In experiments on In (I4/mmm), the plasma energy is 10.9 eV (unrestricted Drude plus two-Lorentz fit). According to DFT (PBE), In (I4/mmm) has a DOS near E$_{F}$ (about ±0.2 eV) of 0.448 states/eV per atom, an average v$_{F}$ of 15.13 10⁵ m/s, a ħω_p (directional average) of 10.75 eV, an in-plane Drude plasma frequency of 10.95 eV, a Drude plasma energy ħω_p along the c axis of 10.34 eV and a mean ρ$_{0}$ × λ over crystal directions of 6.920 10⁻¹⁶ Ω m². At the DFT (PBEsol) level, B2 ScRu (+0.5% biaxial strain parallel to (001)) shows a DOS near E$_{F}$ (about ±0.2 eV) of 0.905 states/eV per atom, an average v$_{F}$ of 5.277 10⁵ m/s, a ħω_p (directional average) of 7.451 eV, an in-plane Drude plasma frequency of 7.426 eV, a Drude plasma energy ħω_p along the c axis of 7.500 eV and a mean ρ$_{0}$ × λ over crystal directions of 6.376 10⁻¹⁶ Ω m². At the r2SCAN meta-GGA level, YB$_{6}$ (Pm$\bar{3}$m) (at 2.5 GPa) shows a DOS near E$_{F}$ (about ±0.2 eV) of 0.116 states/eV per atom. According to BLYP, C54 TiSi$_{2}$ has a DOS near E$_{F}$ (about ±0.2 eV) of 0.390 states/eV per atom. According to r2SCAN meta-GGA, L12 TiPd$_{3}$ (fixed TiZn$_{3}$ cell) (remark: doubtful) has a DOS near E$_{F}$ (about ±0.2 eV) of 0.310 states/eV per atom. At the DFT (PBEsol) level, WNbMo$_{2}$ (Fm$\bar{3}$m) (remark: doubtful) shows a DOS near E$_{F}$ (about ±0.2 eV) of 0.455 states/eV per atom and an average v$_{F}$ of 7.239 10⁵ m/s. At the DFT (PBEsol) level, AlB2-type NbB$_{2}$ (P6/mmm) shows a DOS near E$_{F}$ (about ±0.2 eV) of 0.339 states/eV per atom, an average v$_{F}$ of 8.239 10⁵ m/s, a ħω_p (directional average) of 8.502 eV, an in-plane Drude plasma frequency of 8.361 eV, a Drude plasma energy ħω_p along the c axis of 8.777 eV and a mean ρ$_{0}$ × λ over crystal directions of 6.060 10⁻¹⁶ Ω m². According to DFT-LDA, MoZr$_{3}$N$_{4}$ (P$\bar{6}$m2) has a DOS near E$_{F}$ (about ±0.2 eV) of 0.550 states/eV per atom.